Within r2SCAN+rVV10, lithium zinc germanide (LiZnGe) [P-6m2, #187] is found to have a volume per atom of 15.9 A^3/atom. When it is measured, the volume is 16.49 Å³/atom (diffraction).